{"formula": "Dy2CuAg", "sg": "Fm-3m", "xc": "DFT (PBEsol)", "remark": "4f levels left out", "calculated band gap E_g [eV]": 0.00}
{"formula": "Sr2Bi2CuTi3O12", "sg": "C2, monoclinic", "xc": "DFT (r2SCAN)", "remark": "the magnetic order is undecided", "site magnetic moment (max.) [Bohr magnetons]": 0.68, "saturation magnetization [T]": 0.05, "energy gain of the FM state over the most stable alternative spin configuration [meV per magnetic atom]": 0.0}
{"formula": "Ag4AsPS6", "sg": "Cm, monoclinic", "xc": "DFT (r2SCAN)", "shear modulus μ [GPa]": 14, "modulus of elasticity [GPa]": 39}
{"formula": "spinel Cu2GeO4", "sg": "I41/amd", "xc": "r2SCAN+U", "site magnetic moment (max.) [Bohr magnetons]": 0.71, "saturation magnetization [T]": 0.00, "energy gain of the FM state over the most stable alternative spin configuration [meV per magnetic atom]": -13, "lab value": "ordered moment 0.89 μB (for Cu, 2 K, neutron powder diffraction)"}